Simulation summary

Task: estimate the rVV10 result for Se4Te4TiW3 in Pmm2, #25.
Answer: cell volume per atom 24.5 A^3/atom

Q: What does r²SCAN give for SrCaSn2O6 in Imm2?
A: The cell volume per atom is 12.9 A^3/atom.

Task: estimate the GGA-PBEsol result for YAuIn in P-62m.
Answer: cell volume per atom 22.2 A^3/atom
Measurements on it find a volume of 22.24 Å³/atom (diffraction).

Q: What does PET-MAD-S 1.6+D3(BJ) (machine-learned potential) give for AcHgO6I in P312?
A: The cell volume per atom is 15.3 A^3/atom.

Q: What does HSE06 give for AgAuInPd in I-4m2, #119?
A: The cell volume per atom is 17.5 A^3/atom.

Task: estimate the r²SCAN result for Cd2Mg3S2Te3 in R3m, #160 (-1% equibiaxial strain in (0001)).
Answer: cell volume per atom 29.6 A^3/atom

Q: What does PET-OMAD-S (machine-learned potential) give for CdCu2S2Se2Sn in C2, #5 (-0.75% equibiaxial strain in (001))?
A: The cell volume per atom is 22.1 A^3/atom.

Task: estimate the r2SCAN+D3(BJ) result for S3Se2TeTi3 in R3, #146 (uniaxial strain ε = +3.6% along [0001]).
Answer: cell volume per atom 22.2 A^3/atom

Q: What does HSE06 give for Cd2Na2SnTe4 in C2/m, #12?
A: The cell volume per atom is 32.7 A^3/atom.

Q: What does rVV10 give for Pt4S3Se3Te2 in P3m1, #156?
A: The cell volume per atom is 22.8 A^3/atom.

Q: What does HSE06 give for KLa2NbO6 in C2/m (+1.5% biaxial strain in the (010) plane)?
A: The cell volume per atom is 16.1 A^3/atom.

Q: What does r²SCAN give for Cd3Sn2Te5 in C2/m, #12?
A: The cell volume per atom is 29.6 A^3/atom.

Task: estimate the LDA result for AlGa3P3Sb in Pm, #6.
Answer: cell volume per atom 21.8 A^3/atom

Task: estimate the PET-OMAD-S (machine-learned potential) result for AlBaGe2In in P3m1, #156.
Answer: cell volume per atom 26.1 A^3/atom

Q: What does HSE03 give for Mo3V in Immm, #71?
A: The cell volume per atom is 14.8 A^3/atom.

Q: What does vdW-DF3-opt2 give for C2MgO6Rb2 in R-3m, #166?
A: The cell volume per atom is 13.0 A^3/atom.